r2SCAN predicts that I substituting for Se (site 5 of 5) in ZrPt3Se5Te3 [P3m1, no. 156] (substituted fraction x = 1/15) has a density of states within about 0.4 eV of the Fermi energy of 0.348 states/eV per atom.
LDA predicts that the (110) face of Rb2LiAlH6 [Fm-3m, no. 225] (8.4 Å thick layer) has an E_vac − E_CBM of 2.4 eV.
HSE06 predicts that Cu substituting for Sn in SnHg3Se4 [I-42m] (1 in 4) has a calculated energy gap between occupied and unoccupied states of 0.000 eV.
GAM gives Ta4Ni3 [Cmmm, no. 65] a density of states within about 0.4 eV of the Fermi energy of 0.956 states/eV per atom.
PBEsol gives Ru substituting for Al (site 1 of 3) in TiAl2 [Cmmm, no. 65] (substituted fraction x = 1/24) an energy of substitution of -0.1 eV.
PBEsol predicts that neutral interstitial C in Co8Ge [I4/mmm, no. 139] (simulation box of 27 atoms) has a density of states within about 0.4 eV of the Fermi energy of 1.081 states/eV per atom, a near-E_F spin polarization of -45.46 %, a net magnetic moment of the simulation cell (spin only) of 30.88 μB and a largest on-site spin moment of 1.542 μB.
HSE06 predicts that the (100) surface of In3Ga2As2Sb3 [I-4m2] (8.7 Å film) has a calculated VBM–CBM gap of 0.9 eV.
r2SCAN predicts that the (100) surface of V7Si [I4/mmm] (4.2 Å film) has a work function Φ of 4.4 eV.
PBEsol predicts that InGa4Al2As7 [R3m, no. 160] has a calculated energy gap between occupied and unoccupied states of 0.168 eV and a calculated largest gap near E_F of 0.266 eV.
PBEsol gives the (100) face of Cs2TlCl5 [I4mm, no. 107] (7.7 Å thick layer) an E_vac − E_CBM of 4.7 eV.
r2SCAN gives CoMn2S4 [C2/m, no. 12] (remark: not the ground state; doubtful: the cell isn't fully relaxed) a net magnetic moment μ of 1.3 μB per atom.
SOGGA predicts that the (11-20) surface of HfTiN [P3m1] (15.5 Å film) (remark: doubtful: it includes the strain energy of another functional's geometry) has a γ_surf of 2.5 J m-2.
r2SCAN gives the (101) face of Ga2Te5 [I4/m, no. 87] (15.4 Å thick layer) a calculated VBM–CBM gap of 1.1 eV. In the lab, Ga2Te5 (I4/m) shows a smallest direct gap of 1.36 eV (film, optical absorption corrected for scattering).
TM gives Hf substituting for Sc in Sc2NbSi2 [P4/mbm, no. 127] (substituted fraction x = 1/12) (remark: doubtful: it includes the strain energy of another functional's geometry) an energy of substitution of -0.5 eV.
r2SCAN gives ScTa2Al4 [I4/mmm, no. 139] a unit cell dimension a of 6.754 Å and a length of lattice vector c of 5.417 Å.
r2SCAN gives MgSn4Se5 [C2/m, no. 12] a cell volume per atom of 26 Å³/atom.
PBEsol gives the (100) face of SrIr2Ge2 [I4/mmm, no. 139] (4.2 Å thick layer) (remark: doubtful) a density of states within about 0.2 eV of the Fermi energy of 0.768 states/eV per atom.
GW (G₀W₀@r²SCAN) gives ordered In0.2Ga0.8Sb [Imm2, no. 44] a calculated minimum direct band gap of 0.808 eV.
r²SCANh predicts that neutral antisite P on the In sublattice in ordered In0.5Al0.5P0.25As0.75 [P-4m2, no. 115] (simulation box of 32 atoms) (remark: doubtful) has a calculated largest gap near E_F of 0.519 eV.
r²SCAN+D3(BJ) predicts that neutral antisite S on the Se sublattice (site 3 of 3) in ZrPtSSe3 [Pm, no. 6] (simulation box of 24 atoms) has a mean radial displacement of the defect's first coordination shell (positive outward) of -0.018 Å and a maximum displacement of a host atom from its unrelaxed position of 0.032 Å.
PBEsol predicts that the (11-20) surface of Ta3W3Mo [R3m] (9.0 Å film) has a γ_surf of 3.1 J m-2.
TPSS predicts that Pd7Ge [Fm-3m, no. 225] has a density of states within about 0.4 eV of the Fermi energy of 1.128 states/eV per atom.
PBEsol predicts that Pb substituting for Ga in LaGa3 [P6_3/mmc, no. 194] (substituted fraction x = 1/18) has an energy of substitution of 0.7 eV.
HSE06 gives Cd2OS [P3m1] a calculated energy gap between occupied and unoccupied states of 0.504 eV.